Simulation summary

Within PBE+D3, Al4SSe3 (#156) is found to have a cell volume per atom of 24.4 Å^3/atom.
Within PBEsol, Ba2O6PbTi (#225) is found to have an ε(0) of 44.8.
Au3Bi (Pmmn) was studied in PBE, where its cell volume per atom equals 21.4 Å^3/atom.
Within revPBE, AgF2 (#14) is found to have a density of states N(E) averaged over approximately EF ± 0.2 eV of 0.518 states/eV per atom.
Cl2Li5N (#166) (+0.75% uniaxial strain along [1-100]) was studied in PET-MAD-S 1.6 (machine-learned potential), where its cell volume per atom equals 13.7 Å^3/atom.
ZrSnSSe3 (P3m1) was studied in r2SCAN+rVV10, where its electron effective mass equals 0.43 m_e.
Within PBE+D3(BJ), HfO4Ti (#164) is found to have a Hill shear modulus of 38.03 GPa, a Hill-averaged Young's modulus of 96.15 GPa, an elastic modulus C11 of 339.5 GPa, an elastic modulus C12 of 89.07 GPa and an elastic modulus C13 of 8.43 GPa.
LiMn2NaO4 (#3) (-3% uniaxial strain along [001]) was studied in HSEsol, where its magnetic moment equals 0.00 μB per atom.
Within LDA, monoclinic InSe (+2.25% uniaxial strain along [010]) is found to have a theoretical Eg^dir of 0.791 eV. In experiments on unstrained InSe (rhombohedral, R3m), the smallest direct gap is 1.35 eV.
Hf3TiO8 (Cmmm) was studied in LDA, where its energy per atom referenced to the Immm atomic arrangement equals -0.418 meV atom⁻¹.
willemite-II N4Si3 was studied in HSE06@PBE, where its theoretical Eg^dir equals 5.672 eV. When N4Si3 (Fd-3m) is measured, the band gap is 5.05 eV.
Li2O6SbTa (#146) was studied in CHGNet 0.3.0+D3(BJ) (machine-learned potential), where its bulk modulus K equals 67 GPa.
Within PBE+D3(BJ), SeTeV (#164) (P-3m1 order with 10% unlike pairs) is found to have a crystal density of 6.557 g/cc and a mean nearest-neighbour distance of 2.548 Å.
InP (#166) (at 12 GPa) was studied in MACE-MPA-0 (machine-learned potential) (remark: doubtful: it relaxed to a cell whose proportions differ from the given one's by over 8%), where its cell volume per atom equals 22.7 Å^3/atom. As measured, InP (F-43m) at ambient pressure has a volume of 25.41 Å³/atom (diffraction).
AgCuAl (P3m1) was studied in LDA (VWN), where its density of states N(E) averaged over approximately EF ± 0.2 eV equals 0.295 states/eV per atom and its mean Fermi speed equals 9.310 10⁵ m/s.
Ag5Ba2LaS6 (#12) was studied in MACE-MPA-0 (machine-learned potential), where its formation energy equals -1.07 eV/atom.
Within GFN1-xTB (tight binding), Si3Sn2 (#8) (remark: without LO-TO splitting) is found to have a highest Γ-point phonon frequency of 491 1/cm.
Within r2SCAN, F7InMnSr (#15) is found to have a maximum site-projected spin moment of 4.600 μ_B.
CN3Ti4 (#166) (+3% biaxial strain in the (0001) plane, other dimensions held) was studied in PBEsol, where its density of states N(E) averaged over approximately EF ± 0.2 eV equals 0.394 states/eV per atom, its strain energy Es equals 34.45 meV atom⁻¹ and its average in-plane stress (σxx + σyy)/2 (tensile > 0) equals 18.42 GPa.
Within PBE, LaLuO3 (#62) (+3% uniaxial strain along [010], other dimensions held) is found to have a mean nearest-neighbour distance of 2.259 Å, a distance from lutetium to the closest atom in its first coordination shell of 2.204 Å and a maximum first-shell Lu–neighbour separation r_max of 2.294 Å.
Within PBEsol, a sheet of SeSn is found to have a VBM depth below vacuum of 4.20 eV.
Within r2SCAN, AlAs2B3N2 (#8) (on the lattice of AlB3N2P2) is found to have a theoretical band gap of 0.31 eV.
HfO8Si2Ti (#119) (on the lattice of HfZrSi2O8) was studied in HSE06, where its theoretical Eg^dir equals 3.949 eV.
Within BLYP, L10 FeNi (remark: without LO-TO splitting) is found to have a highest Γ-point phonon frequency of 296 1/cm.
Within LDA, β-AgI (P63mc) is found to have a Hill shear modulus of 5.37 GPa, a Hill-averaged Young's modulus of 15.44 GPa, an elastic modulus C11 of 47.86 GPa, an elastic modulus C12 of 38.03 GPa and an elastic modulus C13 of 35.43 GPa. Experimentally, it has a shear modulus of 4.4 GPa (β), a Young's modulus of 12 GPa (β), a C11 of 29.3 GPa (β, single crystal, 298 K, constant electric field), a C12 of 21.3 GPa (wurtzite, 298 K) and a C13 of 19.6 GPa (wurtzite, 298 K).
Cd3HgS2Se2 (#156) was studied in SevenNet-0 (machine-learned potential), where its Hill shear modulus equals 13.40 GPa, its Hill-averaged Young's modulus equals 36.66 GPa, its elastic modulus C11 equals 66.23 GPa, its elastic modulus C12 equals 40.49 GPa, its elastic modulus C13 equals 33.25 GPa and its elastic modulus C33 equals 71.32 GPa.
Within PBE, NaLaTi2O6 (I-42m) is found to have a theoretical Eg^dir of 2.079 eV.
MoN2V (#123) was studied in HSE06 (remark: doubtful), where its maximum site-projected spin moment equals 1.511 μ_B.
Within HSEsol, HfO9Sr3Ti2 (#123) (at 5 GPa) is found to have a theoretical band gap of 3.29 eV.
Within HSE06@PBE, Ba3PBi (P-6m2) is found to have a theoretical Eg^dir of 0.985 eV.
Within PET-OMat-S (machine-learned potential), Al2GaInN4 (#6) is found to have a cell volume per atom of 12.1 Å^3/atom.
B2TaZr (#123) was studied in MACE-MPA-0 (machine-learned potential), where its cell volume per atom equals 13.4 Å^3/atom.